Crystal  Space group  Case  Method  one-shot GW band gap [eV]  measured
CsMgScSe₂S  Cmcm, No. 63  -  G0W0 from r2SCAN  3.70  -
LiZn₈InSe₇S₃  P2/m, No. 10  -  G0W0 from r2SCAN  2.77  -
RbLiO  P4/nmm, No. 129  -  G0W0 from r2SCAN  4.47  -
TlAsO₃  R3̄, No. 148  -  G0W0 from r2SCAN  3.98  -
RaBa(O2)2  C2/m  -  G0W0 from r2SCAN  4.82  -
NaSi₃BO₈  P2₁, No. 4  -  G0W0 from r2SCAN  9.25  -
Li₃Al₂H₉  P6₃/m, No. 176  -  G0W0 from r2SCAN  6.37  -
Ga₃AlO₆  Pna2₁, No. 33  -  G0W0 from r2SCAN  5.69  Al0.5Ga1.5O3 (alloy, monoclinic beta, C2/m): band gap = 5.15 eV (film, XPS energy loss onset)
HgF2·H2O  P-1  -  G0W0 from r2SCAN  4.74  -
Cd₄BeS₅  I4̄, No. 82  -  G0W0 from r2SCAN  2.96  -
Sr₂AlO₃Cl  P4/nmm, No. 129  -  G0W0 from r2SCAN  6.46  -
rubidium perchlorate  P3̄m1, No. 164  -  G0W0 from r2SCAN  10.07  -
Pb₃Zr₂TiO₁₂  Pc, No. 7  -  G0W0 from r2SCAN  1.63  -
Cs₃K₃Ba₄Ta₂O₁₂  Cm, No. 8  -  G0W0 from r2SCAN  4.61  -
BaZn3O4  P3121  -  G0W0 from r2SCAN  3.49  -
HgSCl  P-3m1  -  G0W0 from r2SCAN  1.82  -
Li₂CaSiS₄  I4̄2m, No. 121  -  G0W0 from r2SCAN  4.71  -
rhombohedral antimony tritelluride  R3̄m, No. 166  -  G0W0 from r2SCAN  0.50  band gap = 0.3 eV (300 K)
rubidium orthoborate  P2₁/c, No. 14  -  G0W0 from r2SCAN  5.44  -
BaSr₂As₂S₆  Cc, No. 9  against: CdTe  G0W0 from r2SCAN  3.42  -
Al4B6O15  R3  -  G0W0 from r2SCAN  9.43  -
Hg4(HF)(OH)4F4  P21  -  G0W0 from r2SCAN  4.07  -
Ga7Te10  R32  -  G0W0 from r2SCAN  1.82  -
Ba₂ZnAs₂S₆  P2₁, No. 4  against: CdTe  G0W0 from r2SCAN  3.28  -